Calculated properties

* Sr$_2$TiSnO$_6$ [Fm-3m, no. 225]: PBE0 calculated band gap 5.6 eV
* CdI2-type hafnium(IV) sulfide, +2% axial strain in the [1-100] direction: GW (G0W0@LDA) calculated lowest direct band-gap energy E$_{dir}$ 2.909 eV
* YInN$_2$ [P4/nmm, no. 129], +1.5% biaxial strain parallel to (001), zero out-of-plane strain: DFT (PBE) calculated lowest direct band-gap energy E$_{dir}$ 0.861 eV
* GaVC2 [P3m1], +3% uniaxial strain along [0001]: DFT (PBEsol) V/N 12 Å^3/atom
* HfZrTi$_2$N$_4$ [Cmmm, no. 65], (001)-plane biaxial strain: +4.5%: DFT (r2SCAN) maximum first-shell bond length around zirconium 2.336 Å, lattice strain Δd/d$_0$ of the (001) planes -2.582 %
* Ge$_4$SnSiN$_8$ [R3m, no. 160], (0001)-plane biaxial strain: -0.5%: DFT (PBEsol) lattice constant a 5.823 Å, lattice constant c 14.48 Å, density 6.435 g cm⁻³, average nearest-neighbour interatomic distance 1.896 Å, shortest bond length from Si to its first coordination sphere 1.798 Å, maximum first-shell bond length around silicon 1.891 Å
* Ga$_5$Al$_3$P$_4$As$_4$ [Cm, no. 8]: DFT (PBEsol) formation energy per atom -0.4 eV per atom
* ScCrH2 [Pmmm]: PET-OMat-S (machine-learned potential) V/N 10 Å^3/atom
* GeSi$_2$C$_2$Sn [Cm, no. 8], (100)-plane biaxial strain: +1.5%: DFT (LDA) density of electronic states g(E) within roughly 0.2 eV on either side of the Fermi level 0.085 states/eV per atom, energy difference ΔE with respect to the unstrained lattice 6.108 meV/atom, average in-plane normal stress (+ tensile, − compressive) 4.398 GPa
* Ag$_5$CuSn$_2$ [Pm, no. 6], -1% axial strain in the [100] direction: DFT (PBEsol) density of electronic states g(E) within roughly 0.2 eV on either side of the Fermi level 0.254 states/eV per atom, energy difference ΔE with respect to the unstrained lattice 0.478 meV/atom, σ (uniaxial, tension positive) -0.859 GPa
* Ge$_2$Al$_2$S$_5$ [P-3m1, no. 164]: DFT (PBE) (remark: doubtful) density of electronic states g(E) within roughly 0.2 eV on either side of the Fermi level 0.035 states/eV per atom
* ZrTaMo$_2$Si$_4$ [Pmm2, no. 25]: PET-OMat-S (machine-learned potential) V/N 16 Å^3/atom
* NbSSe [P3m1, no. 156], (0001)-plane biaxial strain: +2.4%: PBE+D3(BJ) energy difference ΔE with respect to the unstrained lattice 13.88 meV/atom, average in-plane normal stress (+ tensile, − compressive) 4.915 GPa
* WMo$_2$C$_3$ [P-6m2, no. 187], +2% axial strain in the [1-100] direction: DFT (r2SCAN) V/N 11 Å^3/atom
* CoNiAl [Cm, no. 8], (001)-plane biaxial strain: -2%: DFT (LDA) magnetization M 0.1 μ_B/atom
* Mo$_2$Se$_3$Te [P3m1, no. 156], (0001)-plane biaxial strain: +2.4%: DFT (PBE) electron effective mass 0.70 m₀
* Ag$_2$VNbO$_6$ [Fm-3m, no. 225]: WC electron effective mass 0.27 m₀
* Ta$_3$VO$_{10}$ [Pm, no. 6], under 6 GPa: DFT (LDA) (remark: doubtful) electron effective mass 1.38 m₀
* Ba$_3$GaPO$_7$ [P6$_3$mc, no. 186]: DFT (PBE) (remark: doubtful) hole eff. mass (directional harmonic avg.) 5.994 m₀
* In$_3$PAs$_2$ [C2, no. 5], C2 configuration, 56% heteroatomic pairs: DFT (LDA) (remark: doubtful: the cell may not be fully relaxed) V/N 27 Å^3/atom
* wurtzite gallium monoarsenide: SevenNet-l3i5+D3(BJ) (machine-learned potential) V/N 23 Å^3/atom [measured: GaAs (F-43m): volume 22.59 Å³/atom (diffraction)]
* As2Se3, sheet, +1.2% uniaxial strain in its plane, at right angles to a shortest lattice vector: PBE0@PBE CBM depth below vacuum 4.1 eV
* Mn$_2$PtNi$_5$ [Cmmm, no. 65], +2% axial strain in the [100] direction: PET-OMat-S (machine-learned potential) energy difference ΔE with respect to the unstrained lattice 2.182 meV/atom, σ (uniaxial, tension positive) 2.997 GPa
* InAlO$_3$ [R3, no. 146], lattice fixed to that of ScAlO$_3$: DFT (PBEsol) average nearest-neighbour interatomic distance 1.923 Å, average distance from the In site to its 6 nearest neighbors 2.180 Å
* Sr$_2$HfTiO$_6$ [P4/mmm, no. 123], (001)-plane biaxial strain: -1%: PET-OMAD-S (machine-learned potential) energy difference ΔE with respect to the unstrained lattice 3.220 meV/atom, average in-plane normal stress (+ tensile, − compressive) -4.123 GPa
* InBP$_2$ [P3m1, no. 156]: DFT (r2SCAN) density of electronic states g(E) within roughly 0.2 eV on either side of the Fermi level 0.047 states/eV per atom
* Sn2GeSiO8 [Cmmm]: DFT (LDA) calculated lowest direct band-gap energy E$_{dir}$ 1.157 eV
* WCrCuAl$_5$ [P4/mmm, no. 123]: SevenNet-l3i5 (machine-learned potential) Voigt–Reuss–Hill shear modulus 37.58 GPa, VRH-averaged elastic modulus E 104.4 GPa, second-order elastic constant C$_{11}$ 179.0 GPa, second-order elastic constant C$_{12}$ 166.5 GPa, second-order elastic constant C$_{13}$ 116.6 GPa, second-order elastic constant C$_{33}$ 250.1 GPa
* wurtz-stannite MgCu$_2$SiSe$_4$: DFT (r2SCAN) maximum first-shell bond length around magnesium 2.602 Å
* Ta$_2$Nb$_2$CN$_3$ [I4/mmm, no. 139], (001)-plane biaxial strain: +3%: DFT (r2SCAN) lattice strain Δd/d$_0$ of the (001) planes -1.244 %
* lanarkite (Pb$_2$SO$_5$): DFT (r2SCAN) lattice constant a 13.78 Å, unit cell dimension b 5.700 Å, lattice constant c 7.071 Å, density 6.973 g cm⁻³, average nearest-neighbour interatomic distance 1.789 Å, lattice angle β of the conventional cell 115.4 degrees [measured: a = 13.769, b = 5.698, c = 7.079 Å (X-ray diffraction, on the paper's own axes), density 6.92 g/cm³ (lanarkite, single crystal, flotation)]
* rubidium nickel trifluoride [P6$_3$/mmc, no. 194]: DFT (PBE) magnetization M 0.4 μ_B/atom [measured: RbNiF3 (6H hexagonal perovskite, P63/mmc): saturation moment per atom 0.152 μB (4.2 K)]